When MgNa2C2O6 [R-3, #148] is calculated with MACE-MPA-0 (machine-learned potential), the volume is 11.0 Å³ per atom. Measurements on it find a volume of 10.54 Å³/atom (diffraction).

When Ti2N2ClBr [Pmm2, #25] (-1.5% equibiaxial strain in (001)) is calculated with PBE+D3(BJ), the volume is 17.0 Å³ per atom.

When lonsdaleite germanium (+1% strain applied along the [11-20] axis) is calculated with Tersoff (force field), the volume is 22.8 Å³ per atom. In the lab, unstrained Ge (Fd-3m) shows a volume of 22.63 Å³/atom (298 K, diffraction).

We ran SevenNet-l3i5 (machine-learned potential) on epsilon-Cu3Sn [Pmmn] (+2.4% biaxial strain in the (001) plane) and found that its volume is 14.6 Å³ per atom. In experiments on unstrained Cu3Sn (Pmmn), the volume is 14.05 Å³/atom (diffraction).

When LaAgO2 [P-6m2] is calculated with GGA-PBE, the volume is 18.4 Å³ per atom.

When Al3TiO6 [R3, #146] (+0.75% equibiaxial strain in (0001)) is calculated with GGA-PBEsol, the volume is 9.2 Å³ per atom.

We ran PET-OMAD-S (machine-learned potential) on InSe [I4/mcm] and found that its volume is 26.4 Å³ per atom.

When Ga3PAs2 [Imm2, #44] is calculated with r2SCAN+D3(BJ), the volume is 21.8 Å³ per atom.

We ran LDA on Zr2TiLi [Pmm2, #25] (6 GPa) and found that its volume is 17.8 Å³ per atom.

When Ge2CoZnS4 [P4/mmm, #123] is calculated with PET-OMat-S (machine-learned potential), the volume is 23.0 Å³ per atom.

We ran rVV10 on GeSb2SeTe3 [R3m, #160] and found that its volume is 31.3 Å³ per atom.

We ran MACE-MPA-0 (machine-learned potential) on SnPbCd [Fmmm, #69] and found that its volume is 28.2 Å³ per atom.